First-principles data

With r2SCAN+rVV10, we obtain for 1T-titanium disulfide (+1% uniaxial strain along [11-20]) a cell volume per atom of 19.3 A^3/atom. When unstrained TiS2 (P-3m1) is measured, the volume is 19.14 Å³/atom (diffraction).
With optB88-vdW, we obtain for MgSn2Bi2 (Cmc21) a cell volume per atom of 31.3 A^3/atom.
Calculations on Mg2Cd2HgTe5 (R3m, #160) (-2.4% biaxial strain in the (0001) plane) with HSE06 yield a cell volume per atom of 33.7 A^3/atom.
Calculations on Y2Se3 (P-3m1) with PBEsol yield a cell volume per atom of 25.7 A^3/atom.
With PBEsol, we obtain for MgTaPt2 (P4/mmm, #123) a cell volume per atom of 15.6 A^3/atom.
With PET-MAD-S 1.6 (machine-learned potential), we obtain for CuBOSe (Cc) (at 3 GPa) a cell volume per atom of 12.6 A^3/atom.
With MS-B86bl, we obtain for SrCa3Hg2Ge2 (P-4m2, #115) a cell volume per atom of 27.2 A^3/atom.
Calculations on ZrNbWPd (Immm, #71) (+2% uniaxial strain along [010]) with r2SCAN+D3(BJ)-ATM yield a cell volume per atom of 17.3 A^3/atom.
With GFN1-xTB (tight binding), we obtain for 4H-germanium (P6_3/mmc, #194) (+1.2% biaxial strain in the (11-20) plane) a cell volume per atom of 24.7 A^3/atom. Experiment gives unstrained Ge (Fd-3m) a volume of 22.63 Å³/atom (diffraction).
With PBEsol, we obtain for SiGe5N8 (Cc, #9) a cell volume per atom of 12.1 A^3/atom.
With PET-OMAD-S+D3(BJ) (machine-learned potential), we obtain for MgZn4SSe4 (I-4m2, #119) a cell volume per atom of 21.7 A^3/atom.
With LDA, we obtain for AlB3N4 (P-4m2, #115) a cell volume per atom of 6.8 A^3/atom.
Calculations on bismuth phosphate (Cmcm, #63) with MACE-MPA-0 (machine-learned potential) yield a cell volume per atom of 13.8 A^3/atom. Experimentally, BiPO4 (P21/m) has a volume of 13.44 Å³/atom (diffraction).
Calculations on Na2Li2Cl3Br (P4/mmm) with r²SCAN yield a cell volume per atom of 20.7 A^3/atom.
With PET-OMat-S (machine-learned potential), we obtain for NbAgAu3 (Cm) a cell volume per atom of 17.8 A^3/atom.
With r2SCAN+rVV10, we obtain for Fe2Co4AlGaC2 (I4/mmm, #139) a cell volume per atom of 10.5 A^3/atom.
With LDA, we obtain for Pb4SnS5 (R-3m, #166) a cell volume per atom of 24.2 A^3/atom.
Calculations on CaAuCuGe2 (I-4m2, #119) with SevenNet-0 (machine-learned potential) yield a cell volume per atom of 19.3 A^3/atom.
Calculations on Ca4TeSe3 (Pm-3m, #221) with r²SCAN yield a cell volume per atom of 27.8 A^3/atom.
With rVV10, we obtain for Sn3Ge2S10 (P-3m1, #164) (-1.6% biaxial strain in the (0001) plane) a cell volume per atom of 21.9 A^3/atom.
Calculations on TiSnO4 (I-4m2) with LDA yield a cell volume per atom of 12.3 A^3/atom.
Calculations on CsAuO (Cmcm, #63) with PBEsol yield a cell volume per atom of 29.7 A^3/atom. When CsAuO (I4/mmm) is measured, the volume is 26.54 Å³/atom (diffraction).
Calculations on CaNi2InZn2 (P-3m1, #164) with vdW-DF2 yield a cell volume per atom of 19.4 A^3/atom.
Calculations on CaAg4P2 (Cmmm, #65) (+1.6% biaxial strain in the (001) plane) with vdW-DF-C09 yield a cell volume per atom of 18.3 A^3/atom.